First-principles data

## Zn₂Sn₂P₃As (C2)
HSE06@PBE results
computed energy band gap: 1.4 eV

## Cr₂Ga intermetallic (I4/mmm), using the Cr₂Al cell parameters
r2SCAN meta-GGA results
computed energy band gap: 0.0 eV

## TiGeO4 (Cmmm)
HSE06 hybrid DFT results
computed energy band gap: 2.8 eV

## lanthanum hexaboride (LaB₆) (Pm-3m), pressurized to 2 GPa
r2SCAN meta-GGA results
computed energy band gap: 0.0 eV

## SnPS3 (P21/c), -0.75% biaxial strain in the (001) plane
PBE0@PBE results
computed energy band gap: 3.1 eV

## gallium tantalate (GaTaO₄) (P3₁21)
HSE06@PBE results
computed energy band gap: 6.4 eV
observed: GaTaO4 (P2/c): band gap = 4.61 eV (powder, diffuse reflectance)

## aluminum zirconium oxide (Al₂Zr₂O₇) (C2/m)
HSE06@PBE results
computed energy band gap: 5.5 eV

## niobium tungsten sulfide (NbWS₄) (P-6m2), (0001) plane strained biaxially by +1%, remaining dimensions unchanged
PBE+D3(BJ) results
computed energy band gap: 0.0 eV

## BaPbSn2O6 (P4/mmm), at 15 GPa
HSE06@PBE results
computed energy band gap: 3.8 eV

## cadmium mercury sulfide (CdHg₂S₃) (Imm2)
GGA-PBEsol results
computed energy band gap: 0.0 eV

## chalcopyrite LiInTe2 (I-42d), +4.5% biaxial strain in the (001) plane, other dimensions held
revPBE+D3(BJ) results
computed energy band gap: 1.3 eV
observed: unstrained LiInTe2 (chalcopyrite, I-42d): band gap = 1.46 eV

## InAl₃B₂N₆ (P3m1)
GGA-PBEsol results
computed energy band gap: 1.0 eV

## cadmium mercury selenide (CdHgSe₂) (P3m1), +2.4% [1-100] uniaxial strain, lateral dimensions fixed
WC results
computed energy band gap: 0.0 eV

## bismuth vanadium telluride (BiVTe₄) (P2/m), under biaxial strain of -1.2% in the (001) plane
GGA-PBEsol results
computed energy band gap: 0.0 eV

## FeMn₃Zn₄ intermetallic (P4/mmm)
PBE+rVV10L results
computed energy band gap: 0.0 eV

## Pt₃SSe₅ (P3m1), under biaxial strain of +3% in the (0001) plane
GGA-PBEsol results
computed energy band gap: 0.0 eV

## InAlPSb (P3m1), under biaxial strain of +2% in the (10-10) plane
r2SCAN meta-GGA results
computed energy band gap: 0.0 eV

## CoMnCSe (Pmn21)
optB86b-vdW results
computed energy band gap: 0.0 eV

## CdBr2, sheet
PBE0@PBE results
computed energy band gap: 5.1 eV

## zinc lead oxide (ZnPbO₂) (P4mm)
GGA-PBE results
computed energy band gap: 1.6 eV

## gallium(III) nitride (GaN) (P6₃/mmc)
GW (G0W0@PBE) results
computed energy band gap: 2.4 eV
observed: GaN (P63mc): band gap = 3.4 eV (bulk)

## In₄TeSe₂S (P3m1)
HSE06@PBE results
computed energy band gap: 0.8 eV

## Fe₂NF (R-3m)
GGA-PBE results
computed energy band gap: 0.0 eV

## scandium indium bismuth oxide (ScInBi₂O₆) (R3)
r2SCAN0 results
computed energy band gap: 5.1 eV

## Mg₂TeS (P-4m2)
HSE06 hybrid DFT results
computed energy band gap: 2.5 eV

## barium hafnium oxide (BaHf₂O₅) (C2/m), uniaxial strain ε = +1.5% along [010]
HSE06@PBE results
computed energy band gap: 5.1 eV

## rock-salt lithium iodide, pressurized to 1 GPa
GW (G0W0@PBE) results
computed energy band gap: 6.0 eV
observed: LiI (rock salt, Fm-3m) at ambient pressure: band gap = 6.1 eV (mostly low-temperature values)

## gallium aluminum nitride (GaAlN₂) (P3m1), ordered, space group P3m1, 33% unlike pairs
DFT-LDA results
computed energy band gap: 2.9 eV

## cesium iodide (CsI) (Fm-3m)
GGA-PBEsol results
computed energy band gap: 3.9 eV
observed: CsI (B2 (CsCl type), Pm-3m): band gap = 6.4 eV (at zero pressure)

## yttrium barium niobium oxide (YBa₂NbO₆) (P4/mmm)
GGA-PBEsol results
remark: doubtful: the gap is so narrow that the bands may be crossed or inverted
computed energy band gap: 0.1 eV
observed: YBa2NbO6 (Fm-3m): band gap = 3.8 eV (powder, diffuse reflectance)

## YMg₂ intermetallic (P6₃/mmc)
revPBE results
computed energy band gap: 0.0 eV

## TiTaS₂Te₂, atomically thin sheet, both in-plane lattice constants changed by +2%
GGA-PBE results
computed energy band gap: 0.0 eV